| compound | symmetry | case | functional | V/N [Å³/atom] | experiment |
|---|---|---|---|---|---|
| Sn₃Se₂Te | P3̄m1 | (0001) biaxial strain, ε = +1.5% | SevenNet-0 (machine-learned potential) | 30 | - |
| Zn₂SSe | P3m1 | - | PBE+D3 | 21 | - |
| HfGeTi₂O₈ | P422 | - | PBEsol | 10 | - |
| hafnium dioxide (HfO₂) | Pca2₁ | - | PET-MAD-S 1.6 (machine-learned potential) | 11 | HfO2 (P21/c): volume = 11.53 Å³/atom (diffraction) |
| Hf₃ZrO₈ | P4̄2m | (001) biaxial strain, ε = -0.5% | PBEsol | 11 | - |
| lithium nitride hydride (Li₄NH) | I4₁/a | - | MACE-MPA-0 (machine-learned potential) | 10 | volume = 9.79 Å³/atom (293 K, diffraction) |
| ScInO3 | R3c | -4.5% biaxial strain in the (0001) plane | PBE | 12 | - |
| YSeH | P6̄m2 | +2.4% axial strain in the [112̄0] direction | r2SCAN+rVV10 | 17 | - |
| δ-molybdenum mononitride | P6₃mc | - | PBEsol | 10 | volume = 10.01 Å³/atom (diffraction) |
| Ga₂AlAs₃ | P3m1 | (101̄0) biaxial strain, ε = -0.8% | PBE+D4 | 23 | - |
| Ag3SI | Pm-3m | - | vdW-DF2 | 27 | volume = 23.39 Å³/atom (diffraction) |
| LaLuAl2O6 | P-3m1 | - | SevenNet-0 (machine-learned potential) | 13 | - |
| Fe2Co3Ag3 | P4mm | +0.75% uniaxial strain along [001] | PBEsol | 13 | - |
| GaScO₃ | P3m1 | - | WC | 11 | - |
| ZrNb₂MoN₄ | Cm | (100) biaxial strain, ε = +3% | r²SCAN | 12 | - |
| TaNbVC₂ | R3m | +2.25% axial strain in the [0001] direction | PBE | 12 | - |